DFT results

When the point defect Sb_Sn in Mn₃Sn intermetallic (P6₃/mmc) (1 in 6) is calculated with DFT-PBE, the D(E) averaged from about 0.4 eV below to about 0.4 eV above E_F is 0.983 states/eV per atom, the spin polarisation in the vicinity of the Fermi level is 23.72 %, the net spin magnetization integrated over the cell is 29.87 μ_B and the largest local magnetic moment (spin contribution) is 1.679 μ_B.

When the (11-20) surface of magnesium scandium gallium oxide (MgScGaO₄) (R3m) (6.6 Å film) is calculated with DFT-PBEsol, the conduction band minimum below the vacuum level is 2.68 eV.

We ran DFT-PBEsol on the (10-10) surface of SbTe (P-3m1) (5.0 Å film) and found that its conduction band minimum below the vacuum level is 4.34 eV.

When Ca6As2Cl3Br3 (P-4m2) is calculated with DFT-PBEsol, the a-axis lattice constant is 5.775 Å, the unit-cell parameter c is 11.53 Å, the mass per unit volume is 3.179 g/cc, the average nearest-neighbor distance is 2.849 Å and the Cl–neighbour distance averaged over the 4 closest atoms is 2.858 Å.

We ran DFT-PBE on YAlO₃ (yttrium orthoaluminate) (R32) (remark: doubtful: it includes the strain energy of another functional's geometry) and found that its E_f is -3.07 eV per atom. When YAlO3 (perovskite, Pnma) is measured, the formation enthalpy is -1813.4 kJ/mol (298 K).

We ran DFT-PBEsol on the (11-20) surface of lithium scandium sulfide (LiScS₂) (P-6m2) (4.3 Å film) and found that its conduction band minimum below the vacuum level is 3.57 eV.

When the (11-20) surface of GaAlNP (P3m1) (3.5 Å film) is calculated with DFT (LDA), the ionization potential (IP) is 5.67 eV.

When the point defect Cu_Ga× in ordered CuGaS₁.₅Se₀.₅ (C2) (32-atom cell, from the pure elements) is calculated with DFT-PBEsol, the formation energy E_f is 1.32 eV.

When Na₃Sn intermetallic (I4/mmm) is calculated with r2SCAN+SOC, the computed E_g is 0.00 eV.

When a neutral Si vacancy in pyrite-type SiP2 (Pa-3) (24-atom cell, P-rich) is calculated with DFT-r2SCAN (remark: doubtful: it includes the strain energy of another functional's geometry), the formation energy E_f is 3.06 eV.

When the (0 0 1) surface of SnGeSi (C2/m) (16.0 Å film, hydrogen-capped) is calculated with DFT-PBEsol, the conduction band minimum below the vacuum level is 3.99 eV.

When the point defect Si_Sn (site 1 of 2) in ordered Cd₀.₅Zn₀.₅SnO₃ (R3) (1 in 8) is calculated with DFT-PBEsol, the computed largest gap near E_F is 1.267 eV and the computed energy separation between the highest filled and lowest empty states is 1.267 eV.

We ran DFT-PBE on Ga₆AsP₂Sb₃ (P31m) and found that its E_f is -0.21 eV per atom.

We ran AM05 on hafnium zirconium carbide (Hf₆ZrC₇) (R-3m) and found that its D(E) averaged from about 0.4 eV below to about 0.4 eV above E_F is 0.154 states/eV per atom.

When the (1 0 0) surface of CoAuGeSi (Pmn2₁) (7.1 Å film) is calculated with RPBE, the D(E) averaged from about 0.2 eV below to about 0.2 eV above E_F is 0.517 states/eV per atom.

When the point defect Ag_Zn (site 3 of 3) in ordered Mg₀.₄Zn₀.₆Te (Cm) (1 in 9) is calculated with DFT-PBEsol (remark: doubtful), the energy of substitution is 1.25 eV.

We ran DFT (LDA) on the (0 1 0) surface of gallium-I (3.9 Å film) (remark: doubtful: it includes the strain energy of another functional's geometry) and found that its E_surf is 0.78 J/m². Measurements on Ga (Cmce) find a mean surface energy of 0.77 J/m² (293 K).

We ran PBE0 on manganese zinc sulfide (MnZnS₂) (Cm) and found that its computed largest gap near E_F is 3.778 eV, its computed energy separation between the highest filled and lowest empty states is 3.778 eV and its largest local magnetic moment (spin contribution) is 4.394 μ_B.

When the (11-20) surface of A-type yttrium oxide (9.2 Å film) is calculated with DFT-PBE, the ionization potential (IP) is 4.19 eV.

When a neutral Se vacancy in zinc-blende BeSe (F-43m) (54-atom cell) is calculated with DFT (LDA), the computed largest gap near E_F is 1.956 eV and the computed energy separation between the highest filled and lowest empty states is 1.956 eV. When undoped BeSe (adamantine, F-43m) is measured, the band gap is 4.3 eV (300 K).

When the (0 0 1) surface of ordered Sn₀.₂₅Ge₀.₇₅ (C2/m) (21.5 Å film, hydrogen-capped) is calculated with DFT-PBEsol, the work function is 4.10 eV.

When the (010) surface of SrCaSi (Pnma) (9.8 Å film) is calculated with DFT-PBEsol, the average nearest-neighbor distance is 2.981 Å, the film thickness (nucleus to nucleus) is 7.857 Å and the closest atom–atom distance is 2.853 Å.

When CoCuAl₄ intermetallic (I422) is calculated with DFT-PBE, the D(E) averaged from about 0.4 eV below to about 0.4 eV above E_F is 0.494 states/eV per atom.

We ran optB88-vdW on cubic BaSnO3 (Pm-3m) (remark: doubtful) and found that its speed of sound (longitudinal, polycrystalline) is 6.252 km/s, its S-wave velocity of the polycrystalline material is 3.711 km/s and its Debye characteristic temperature from elastic data is 501.6 K. Experiment gives it a longitudinal speed of sound of 6.373 km/s (polycrystal, 95% dense, ultrasonic pulse-echo), a transverse speed of sound of 3814 m/s, or 3.814 km/s (cubic, ceramic, about 95% dense, ultrasonic pulse-echo) and a Debye temperature of 522 K (cubic, ceramic, from elastic constants).

We ran DFT-PBEsol on the (0 1 0) surface of ordered NbAs₀.₅P₀.₅ (Imm2) (3.4 Å film) and found that its ionization potential (IP) is 4.92 eV.

When ordered Al₁.₅Ga₀.₅O₃ (Cm) is calculated with DFT-PBEsol, the Al–neighbour distance averaged over the 4 closest atoms is 1.857 Å and the Ga–neighbour distance averaged over the 4 closest atoms is 1.831 Å.

When ordered Cs₂.₅Rb₀.₅AuGe₄ (Pm) is calculated with DFT-r2SCAN (remark: doubtful: it includes the strain energy of another functional's geometry), the E_f is -0.34 eV per atom.

When a sheet of As₂Te₃ (arsenic telluride) (C2/m) (2 layers) is calculated with DFT (LDA), the conduction band minimum below the vacuum level is 4.36 eV.

When the (010) surface of Sc3AlN4 (C2/m) (4.7 Å film) is calculated with HSEsol, the ionization potential (IP) is 4.03 eV.

We ran DFT-PBEsol on the point defect Sb_As× in ordered InP₀.₂₅As₀.₂₅Sb₀.₅ (P3m1) (under -0.75% of biaxial strain in the (0001) plane (on the ordered crystal's own axes), 32-atom cell, from the pure elements) and found that its formation energy E_f is 0.36 eV.

When Hf3Ti3Cr2N8 (Immm) is calculated with vdW-DF2 (remark: doubtful: it includes the strain energy of another functional's geometry), the E_f is -1.54 eV per atom.

When the (0 1 0) surface of ordered Sb₂S₁.₅Te₁.₅ (C2/m) (8.1 Å film) is calculated with DFT (LDA), the average nearest-neighbor distance is 2.575 Å, the film thickness (nucleus to nucleus) is 7.653 Å and the closest atom–atom distance is 2.419 Å.